Calculated properties

When Sb substituting for Si in SrAl3Si (I4mm) (1 in 5) is calculated with r2SCAN, the a-axis lattice constant is 4.519 Å, the length of lattice vector c is 10.73 Å, the average bond length at the dopant site (5 nearest neighbors) is 2.850 Å and the relative change in volume per atom is 3.419 %.
When O substituting for S (site 2 of 3) in In6TeS3Se2 (P3m1) (1 in 9) is calculated with r2SCAN+D3(BJ), the a-axis lattice constant is 3.975 Å, the length of lattice vector c is 24.88 Å, the average bond length at the dopant site (3 nearest neighbors) is 2.168 Å and the relative change in volume per atom is -1.863 %.
We ran r2SCAN on Ta at the Ti position in ZrTiSi2O8 (Cm, no. 8) (sublattice concentration 1/4) and found that its a-axis lattice constant is 12.00 Å, its b-axis lattice constant is 3.659 Å, its length of lattice vector c is 6.887 Å, its average bond length at the dopant site (5 nearest neighbors) is 1.960 Å and its relative change in volume per atom is 1.045 %.
When CsYHgSe3 (Cmcm, no. 63) is calculated with HSE06, the a-axis lattice constant is 4.275 Å, the b-axis lattice constant is 16.27 Å, the length of lattice vector c is 11.10 Å, the mass density is 5.673 g/cm^3, the mean nearest-neighbour (NN) spacing is 2.851 Å and the shortest nearest-neighbor distance is 2.596 Å. Experiment gives CsYHgSe3 (Cmcm) a = 4.223, b = 15.839, c = 10.997 Å (153 K, diffraction, on the paper's own axes) and a density of 5.954 g/cm³ (orthorhombic, calculated from X-ray cell).
We ran r2SCAN on Sr substituting for Ba in BaMg2AgGa (I4mm) (1 in 5) and found that its a-axis lattice constant is 4.734 Å, its length of lattice vector c is 11.57 Å, its average bond length at the dopant site (16 nearest neighbors) is 3.654 Å and its relative change in volume per atom is -1.225 %.
When BaAu (Pnma, no. 62) is calculated with PBEsol, the a-axis lattice constant is 8.246 Å, the b-axis lattice constant is 4.881 Å, the length of lattice vector c is 6.313 Å, the mass density is 8.739 g/cm^3, the mean nearest-neighbour (NN) spacing is 3.180 Å and the shortest nearest-neighbor distance is 3.011 Å. Experimentally, it has a = 8.331, b = 4.931, c = 6.393 Å (diffraction, on the paper's own axes).
When Co3Pt2Ni4 (C2/m, no. 12) is calculated with PBEsol, the a-axis lattice constant is 7.997 Å, the b-axis lattice constant is 3.582 Å, the length of lattice vector c is 7.648 Å, the mass density is 12.79 g/cm^3, the mean nearest-neighbour (NN) spacing is 2.494 Å and the lattice angle β of the conventional cell is 108.2 °.
We ran r2SCAN on Hg at the Zn position (site 2 of 2) in Zr4NiZn3 (P4/mmm, no. 123) (sublattice concentration 1/12) and found that its a-axis lattice constant is 3.286 Å, its length of lattice vector c is 13.38 Å, its average bond length at the dopant site (8 nearest neighbors) is 2.948 Å and its relative change in volume per atom is 1.291 %.
We ran r2SCAN on Ce at the La position in LaPd7 (Fm-3m, no. 225) (sublattice concentration 1/4) and found that its a-axis lattice constant is 8.078 Å, its average bond length at the dopant site (12 nearest neighbors) is 2.812 Å and its relative change in volume per atom is -0.708 %.
We ran r2SCAN on In5NAs3Sb (R3m) and found that its a-axis lattice constant is 4.222 Å and its length of lattice vector c is 52.43 Å.
When Ti3VN4 (Cmmm) is calculated with r2SCAN, the a-axis lattice constant is 5.934 Å, the b-axis lattice constant is 8.398 Å and the length of lattice vector c is 2.972 Å.
We ran r2SCAN on Se at the Te position (site 3 of 7) in Cd5Hg2Te7 (Cm, no. 8) (sublattice concentration 1/21) and found that its a-axis lattice constant is 8.016 Å, its b-axis lattice constant is 4.628 Å, its length of lattice vector c is 26.55 Å, its average bond length at the dopant site (4 nearest neighbors) is 2.700 Å and its relative change in volume per atom is -0.887 %.